With SevenNet-l3i5 (machine-learned potential), we obtain for Pb2GaSbO6 (P4/mmm) (+0.75% uniaxial strain along [110]) an energy relative to the unstrained cell of 0.512 meV/atom and a uniaxial stress, positive in tension of 1.689 GPa.

With AM05, we obtain for HfTa2C3 (P-3m1) a density of states within about 0.2 eV of the Fermi level of 0.272 states/eV per atom.

Calculations on antiperovskite Ca3PbO (Pm-3m) with r2SCAN yield a volume of 22.8 Å³ per atom. When Ca3PbO (Pm-3m) is measured, the volume is 22.77 Å³/atom (diffraction).

Calculations on Pb2GeSi (R3m) with PET-OMat-S (machine-learned potential) yield a shear modulus (Hill average) of 24.56 GPa, a Young's modulus (Hill average) of 61.93 GPa, an elastic constant C11 of 80.48 GPa, an elastic constant C12 of 27.38 GPa, an elastic constant C13 of 22.25 GPa and an elastic constant C33 of 83.40 GPa.

Calculations on GaAl2B3N6 (P3m1) with PBEsol yield a hole mass (harmonic mean over directions) of 0.703 m_e, a shear modulus (Hill average) of 139.7 GPa, a Young's modulus (Hill average) of 353.5 GPa, an elastic constant C11 of 423.5 GPa and an elastic constant C12 of 165.8 GPa.

Calculations on La2ZnTiO6 (Fm-3m) with PBEsol yield a volume of 11.9 Å³ per atom. In experiments on La2ZnTiO6 (P21/c), the volume is 12.33 Å³/atom (diffraction).

With PBE, we obtain for TaW3 (Ama2) a formation energy of 0.04 eV per atom.

Calculations on Er2Fe2Sn (P4/mbm) with PBE yield a formation energy of -0.24 eV per atom.

With PBE+D3(BJ), we obtain for copper(II) iodide (CuI2) (P4/mmm) (remark: doubtful) a lattice constant c of 4.170 Å.

Calculations on ZrTi3Si4 (Pm) (under biaxial strain of -2% in the (001) plane) with PBE yield a longest distance from Si to its first shell of neighbours of 2.877 Å and a strain normal to the (001) plane of 1.838 %.

Calculations on Fe3PtNi2 (P4/mmm) with PBEsol yield a net magnetic moment of 1.64 μB per atom.

With PBEsol, we obtain for elpasolite Cs2NaScBr6 (Fm-3m) (remark: without LO-TO splitting) a highest zone-center phonon frequency of 244 cm⁻¹.